compound & symmetry & case & theory & remark & result & expt. \\
\hline
BiLa$_{6}$Sb$_{3}$Te$_{2}$ & P$\bar{1}$, #2 & barium atom occupying a lanthanum lattice site ($\mathrm{Ba_{La}}$) (next to 1 Bi, 3 Sb and 2 Te), 1/18 substitution & r²SCAN+SOC & - & density of states within about 0.4 eV of the Fermi level 0.361 states/eV per atom & - \\
(100)-oriented ordered Cd$_{0.2}$Hg$_{0.2}$Zn$_{0.6}$Se surface & Imm2, #44 & slab thickness = 6.2 Å & HSE03 & - & electron affinity 3.8 eV & - \\
ZrTi2C3 & I4/mmm & B substituting for C (next to 2 Ti and 4 Zr), 1 in 15 & LDA & - & density of states within about 0.4 eV of the Fermi level 0.178 states/eV per atom & - \\
Co3Ni3In2 & Fmmm & - & HSE & - & computed band gap 0.0 eV & - \\
Mn1 S4 Y2 & Cmc2₁ & - & HSE & not the ground state & computed widest gap near the Fermi level 1.572 eV; computed gap between filled and empty levels 1.572 eV; largest spin moment on one atom 4.558 μB & - \\
Ba2IrO4 & P4/mmm & - & r²SCAN-L & not the ground state & largest spin moment on one atom 1.597 μB & Ba2IrO4 (I4/mmm): ordered moment = 0.34 μB (for Ir, muon spin rotation) \\
Pd2SiGeSe6 & Cm & - & HSE & doubtful: it includes the strain energy of another functional's geometry & energy of mixing from PdGeSe3 and PdSiSe3 in the C2/m structure 0.499 meV/atom & - \\
Tl2HgGeTe4 & I-42m & - & r²SCAN & - & volume 33 Å³ per atom & volume = 30.85 Å³/atom (175 K, diffraction) \\
(100)-oriented In$_{2}$Pd$_{7}$Ba$_{3}$ surface & C2/m, #12 & slab thickness = 4.7 Å & AM05 & - & density of states within about 0.2 eV of the Fermi level 0.424 states/eV per atom & - \\
(100)-oriented CoZrSi$_{3}$ surface & Cmmm, #65 & slab thickness = 3.8 Å & r²SCAN & - & density of states within about 0.2 eV of the Fermi level 0.460 states/eV per atom; spin polarisation near the Fermi level -32.51 %; largest spin moment on one atom 1.640 μB & - \\
AlZn$_{7}$ & Fm$\bar{3}$m, #225 & silicon atom occupying an aluminum lattice site ($\mathrm{Si_{Al}}$), 1/4 substitution & LDA & - & density of states within about 0.4 eV of the Fermi level 0.298 states/eV per atom & - \\
manganese(IV) oxide & - & thin film exposing the (001) face, ≈10-Å-thick layer & HSEsol & not the ground state & magnetic moment 1.0 μB per atom & - \\
ε-indium(II) selenide & - & tin atom occupying a selenium lattice site ($\mathrm{Sn_{Se}}$) (site 1 of 2), 1/16 substitution & r²SCAN+rVV10 & doubtful: it includes the strain energy of another functional's geometry & substitution energy 3.0 eV & - \\
AlInBSb$_{3}$ & Imm2, #44 & - & GGA-PBEsol & - & volume 27 Å³ per atom & - \\
(010)-oriented scandium sesquitelluride surface & Immm, #71 & slab thickness = 17.3 Å & GGA-PBEsol & - & ionization energy 4.9 eV & - \\
Ti10ZnSb5 & C2 & neutral Ti-on-Sb antisite (next to 10 Ti), 32-atom cell & MGGAC & doubtful: the average over energy may be far from the value at the Fermi level itself, and can even change the other way & density of states within about 0.4 eV of the Fermi level 0.835 states/eV per atom & - \\
FeV$_{11}$ & C2/m, #12 & neutral vanadium vacancy ($\mathrm{Vac_{V}}$) (site 2 of 5), Fe-rich environment, 24 atoms per supercell & HSE & doubtful: it includes the strain energy of another functional's geometry & formation energy 2.9 eV & - \\
Al$_{6}$PtBa & P4/mmm, #123 & - & HSE & - & density of states within about 0.4 eV of the Fermi level 0.245 states/eV per atom & - \\
Al3P2As & Pm & neutral As vacancy (site 1 of 2), 48-atom cell & DD-RSH-CAM & - & computed widest gap near the Fermi level 1.076 eV; computed gap between filled and empty levels 0.784 eV; net spin moment of the cell 1 μB; largest spin moment on one atom 0.059 μB & - \\
(110)-oriented nickel diselenide surface & I4$_{1}$/amd, #141 & slab thickness = 9.7 Å & r²SCAN & - & mean distance to the nearest neighbour 2.345 Å; distance between the film's outermost nuclei 8.799 Å; shortest distance between two atoms 2.318 Å & - \\
(010)-oriented Pt$_{5}$W surface & Cmmm, #65 & slab thickness = 11.7 Å & EAM (force field) & - & surface energy 1.9 J/m² & - \\
In2AlP3 & Cm & (010) surface, 12.2 Å film & HSE & - & ionization energy 5.8 eV & - \\
ordered Cd$_{0.4}$Zn$_{0.6}$Se & R3m, #160 & bismuth atom occupying a cadmium lattice site ($\mathrm{Bi_{Cd}}$) (site 2 of 2), 1/6 substitution & HSE & - & computed gap between filled and empty levels 0.000 eV & - \\
V$_{2}$Ti$_{2}$C$_{3}$N & R$\bar{3}$m, #166 & - & r²SCAN & - & formation energy -1.1 eV per atom & - \\